First-principles data

Crystal  Space group  Case  Functional  Remark  Result  experiment
Hf4AlP  I422  -  SevenNet-0 (machine-learned potential)  -  C44 53.34 GPa; Poisson's ratio νH in the Hill approximation 0.332; longitudinal wave speed cL in a polycrystal 4.122 km s⁻¹; transverse wave speed cT in a polycrystalline solid 2.068 km s⁻¹; θD^el 259.7 K  -
YBi3O4Se2  Amm2  -  DFT (r2SCAN)  -  average volume per atom 18.3 A^3/atom  -
HfZrN2O  I4mm  -  PET-OMat-S+D3(BJ) (machine-learned potential)  -  C44 16.24 GPa; Poisson's ratio νH in the Hill approximation 0.396; longitudinal wave speed cL in a polycrystal 5.849 km s⁻¹; transverse wave speed cT in a polycrystalline solid 2.425 km s⁻¹; θD^el 315.1 K  -
CdWS₄  #88  -  DFT (LDA)  doubtful: it relaxed to a cell whose proportions differ from the given one's by over 8%  average volume per atom 23.7 A^3/atom  -
LiMgTeI  #156  -  hybrid DFT (HSE06)  -  conduction-band effective mass 0.21 m0  -
SiH₃Br  #31  -  r²SCAN+D3(BJ)  -  lowest zone-center optical phonon frequency (negative if imaginary) 38.31 cm^-1  -
Rh2CdIn  P4/mmm  -  AM05  -  calculated energy band gap 0.00 eV  -
HfAg₂Zn  #225  -  MACE-MPA-0 (machine-learned potential)  without LO-TO splitting  highest phonon wavenumber at q = 0 (without LO–TO splitting) 137 cm^-1  -
CsK2I3  P-3m1  -  DFT (PBEsol)  without LO-TO splitting  highest phonon wavenumber at q = 0 (without LO–TO splitting) 123 cm^-1  -
Zn₂Be₃Te₅  #119  -  hybrid DFT (HSE06)  -  calculated smallest valence-to-conduction band gap at the same k-point 2.679 eV  -
SrLaO4  Cm  +0.75% biaxial strain in the (100) plane  DFT (r2SCAN)  -  strain along the (100) plane normal -0.783 %  -
MnInAl₂  #139  -  HISS  -  DOS within ~0.2 eV of EF 0.359 states/eV per atom; near-EF spin polarization -17.29 %; maximum local spin moment 4.416 μB  -
CdZnS2  P-4m2  +1.6% uniaxial strain along [001], other dimensions held  DSH  -  calculated smallest valence-to-conduction band gap at the same k-point 2.880 eV  -
Nb₃Ta  #225  -  PET-MAD-S 1.6 (machine-learned potential)  -  G_VRH 16.99 GPa; VRH Young's modulus 48.50 GPa; C11 137.3 GPa; C12 98.90 GPa; C44 15.66 GPa; Poisson's ratio νH in the Hill approximation 0.428  -
Ni2CuSn  I4/mmm  -1% biaxial strain in the (001) plane  DFT (r2SCAN)  -  average volume per atom 12.9 A^3/atom  unstrained Ni2CuSn (Fm-3m): volume = 13.05 Å³/atom (diffraction)
TaNi₅  #189  under uniaxial strain of -4.5% in the [0001] direction  DFT (PBEsol)  doubtful: the average over energy may be far from the value at the Fermi level itself, and can even change the other way  DOS within ~0.2 eV of EF 0.741 states/eV per atom  -